Simulation summary

Within r2SCAN meta-GGA, alpha-Cs<sub>3</sub>Sb<sub>2</sub>Cl<sub>9</sub> (P321) is found to have an atomic volume of 34 Å³/atom. Experimentally, it has a volume of 33.68 Å³/atom (diffraction).
Ir3Ge7-type Mo<sub>3</sub>Sb<sub>7</sub> was studied in optB86b-vdW, where its atomic volume equals 22 Å³/atom.
Within vdW-DF-cx, KFeO2 (Pbca) is found to have an atomic volume of 15 Å³/atom. Experimentally, it has a volume of 15.55 Å³/atom (diffraction).
rutile MgF<sub>2</sub> (P4<sub>2</sub>/mnm) was studied in r2SCAN0, where its atomic volume equals 11 Å³/atom. As measured, MgF2 (P42/mnm) has a volume of 10.88 Å³/atom (diffraction).